According to r2SCAN+D3(BJ), WSCl4 in P-1 (at p = 1.5 GPa) has a V/N of 24 Å3/atom. When WSCl4 (P-1) at ambient pressure is measured, the volume is 26.27 Å³/atom (diffraction).
According to HSE06, HfIr3 in Pm-3m has a V/N of 15 Å3/atom. In experiments on it, the volume is 15.13 Å³/atom (diffraction).
According to r2SCAN, BiCuO2 in P63/mmc has a V/N of 17 Å3/atom.
According to SevenNet-l3i5 (machine-learned potential), Ti4Nb3MoN4 in I4mm (remark: doubtful: it relaxed to a cell whose proportions differ from the given one's by over 8%) has a V/N of 13 Å3/atom.